First-principles data

Compound; Symmetry; Case; Functional; Remark; Result; observed
Ba4P2O (110) surface; Cmce, no. 64; 9.7 Å thick film; HISS+SOC; -; ionization potential (IP) 2.8 eV; -
MgNi2P2; I4/mmm, no. 139; -; PBEsol+DMFT; -; "maximum PM-phase persistent d-shell moment 0.037 μB; largest equal-time local magnetic moment of any d shell 0.954 μB; QP mass enhancement 1.173"; -
MnNi2Al3 (110) surface; P4/mmm, no. 123; 4.0 Å thick film; optPBE-vdW; doubtful: it includes the strain energy of another functional's geometry; surface energy per unit area 1.7 J/m^2; -
ScSe (scandium monoselenide); P63/mmc, no. 194; (11-20) surface, 3.7 Å thick film; DFT (LDA); -; average DOS within approximately ±0.4 eV of the Fermi level 0.756 states/eV per atom; -
FeIr4Rh3 (010) surface; C2/m, no. 12; 4.0 Å thick film; optB88-vdW; -; E_vac − EF 4.5 eV; -
Au7AgIn6Sn2; Pmm2, no. 25; bismuth atom occupying a tin lattice site (next to 2 Ag and 5 Au), 1 out of 4; DFT-r2SCAN; -; average DOS within approximately ±0.4 eV of the Fermi level 0.316 states/eV per atom; -
Sn3Se4; C2/m; (001) surface, 12.4 Å film; r2SCAN+rVV10; doubtful: the gap is so narrow that the bands may be crossed or inverted; calculated bandgap energy 0.1 eV; -
V4Cr3Ru; Pmmm; -; DFT-HSE06; -; calculated bandgap energy 0.0 eV; -
bridgmanite (magnesium metasilicate); Pnma, no. 62; molybdenum atom occupying a magnesium lattice site, 1 out of 8; TPSS; -; "M_tot per cell 2 μB; maximum local spin moment 1.659 μB"; -
tetragonal silicon disulfide; -; -; DFT-HSE06; -; "length of lattice vector a 5.577 angstrom; unit-cell parameter c 8.663 angstrom"; a = 5.42, c = 8.718 Å (diffraction)
NbMoPd4; Pmmm, no. 47; -; DFT-PBEsol; -; mean atomic volume 15 Å3/atom; -
BaNi4O8; R-3m, no. 166; silicon atom occupying an oxygen lattice site (site 1 of 2), 1 out of 16; DFT-r2SCAN; -; atomic volume change ΔΩ/Ω0 2.118 %; -